DFT results

PBEsol predicts that Ti3Sn in Pm-3n has an E_f of -0.35 eV per atom.
BEEF-vdW predicts that BaTaN3 in Cmcm has a hole effective mass (harmonic mean over directions) of 0.830 mₑ.
r2SCAN gives IrRuHfSi2 in I-4m2 an E_f of -0.87 eV per atom.
PBEsol gives BeCd4Se3Te2 in Imm2 (at 2 GPa) a cell volume per atom of 26.9 Å³/atom.
r2SCAN+rVV10 predicts that CoC2N2S2 in C2/m (under 2 GPa) has a cell volume per atom of 15.0 Å³/atom. In experiments on CoC2N2S2 (C2/m) at ambient pressure, the volume is 16.55 Å³/atom (2 K, diffraction).
r2SCAN gives SnAgRbCl6 in P312 an E_f of -1.32 eV per atom.
r2SCAN+rVV10 gives BiRbSeTe in R3m (remark: doubtful) a hole effective mass (harmonic mean over directions) of 1.309 mₑ.
HSE06 gives beta-cristobalite SiO2 in I-42d (uniaxial strain ∥ [110]: -1%) a calculated band gap of 7.72 eV. In experiments on unstrained SiO2 (amorphous), the band gap is 9.1 eV.
TASK predicts that Co2SbAsSe2 in P21 (on the lattice of Co2SbAsS2) has a calculated Eg (direct) of 0.915 eV.
PBEsol predicts that AlInCaS4 in Cmcm (remark: without LO-TO splitting) has a highest Γ-point phonon frequency of 463 cm^-1.
PET-OMAD-S (machine-learned potential) gives In3AlP3As in Pm an isotropic shear modulus μ (Hill approximation) of 30.52 GPa, a Young's modulus (Voigt–Reuss–Hill average) of 79.24 GPa, a νH of 0.298, a Vickers hardness (empirical model) of 4.608 GPa, a longitudinal sound velocity vl (polycrystalline) of 4.840 km s⁻¹ and a polycrystalline shear wave velocity of 2.594 km s⁻¹.
HSE06 gives HfSrO3 in R-3 ((0001) plane strained biaxially by -1%) a calculated band gap of 6.27 eV. In experiments on unstrained HfSrO3 (cubic perovskite, Pm-3m), the band gap is 6.1 eV.
PBEsol gives In2NiCo2 in R3m (remark: without LO-TO splitting) a highest Γ-point phonon frequency of 225 cm^-1.
PBEsol gives MgV2O6 in C2/m (-1.2% uniaxial strain along [100]) a n_avg (long-wavelength limit, mean over directions) of 2.034.
PET-MAD-S 1.6+D3(BJ) (machine-learned potential) gives 1T-HfSe2 in P-3m1 a κl,avg (300 K) of 5.881 W/mK, a phonon thermal conductivity perpendicular to the c-axis at 300 K of 8.001 W/mK, a κph ∥ c at 300 K of 1.642 W/mK and an average lattice thermal conductivity of the isotopically pure crystal at 300 K of 5.934 W/mK.
PBEsol gives NbTaHfC3 in I4mm a softest optical mode frequency at q = 0 (negative if unstable) of 143.8 cm^-1, a phonon-limited in-plane resistivity ρab at 300 K of 22.85 uOhm cm, a phonon-induced electrical resistivity in the c direction at 300 K of 16.35 uOhm cm, an electron-phonon coupling parameter of 0.692 and an electronic mean free path ℓ at 300 K of 4.818 nm.
PET-OMAD-S (machine-learned potential) predicts that InLuY2Mg2 in P-3m1 ((0001) plane strained biaxially by -1.5%) has a softest optical mode frequency at q = 0 (negative if unstable) of 71.03 cm^-1.
PET-OMAD-S (machine-learned potential) predicts that MgCs2I3Br in Immm has an E_f of -1.57 eV per atom.
rigid-ion Morse (force field) gives titanite-type CaGe2O5 in C2/c ((001) plane strained biaxially by -2%) a cell volume per atom of 11.5 Å³/atom. Measurements on unstrained CaGe2O5 (P1) find a volume of 11.28 Å³/atom (diffraction).
PBEsol gives Ti5Al in P-6m2 (under 10 GPa) a softest optical mode frequency at q = 0 (negative if unstable) of 73.71 cm^-1.
SOGGA11 predicts that Sn4GeTe5 in I4 (remark: doubtful: it includes the strain energy of another functional's geometry) has an E_f of -0.32 eV per atom.
r2SCAN gives MoHf2N in Immm a cell volume per atom of 16.1 Å³/atom.
r2SCAN+D3(BJ) predicts that SnO2 in Ibam has a static dielectric constant ε0 of 9.2. Measurements on SnO2 (cassiterite, P42/mnm) find a static permittivity of 13 (natural mineral grains).
SevenNet-l3i5 (machine-learned potential) gives Al2PdIr2FeTi2 in P-4m2 ((001) plane strained biaxially by -1%) a softest optical mode frequency at q = 0 (negative if unstable) of 39.05 cm^-1.
HISS gives InEr3O in Pm-3m a net spin moment of 1.93 Bohr magnetons per atom.
HSE06 predicts that Ti3Te in Cmcm has a cell volume per atom of 18.2 Å³/atom.
PBEsol predicts that Cu2Ta in Immm has a calculated band gap of 0.00 eV.
SevenNet-0 (machine-learned potential) gives CuAg2Co in P4/mmm a softest optical mode frequency at q = 0 (negative if unstable) of 62.99 cm^-1.
HSE06 gives Nb2AlLuO8 in Cm a calculated band gap of 4.77 eV.
r2SCAN predicts that Pb3Sn2S5 in R-3m (remark: doubtful: the gap is so narrow that the bands may be crossed or inverted) has a calculated band gap of 0.14 eV.
BLYP gives AlNiRuSc in F-43m a cell volume per atom of 15.0 Å³/atom.
PBEsol predicts that Mg3HgSeTe3 in Amm2 has an electron effective mass of 0.11 mₑ.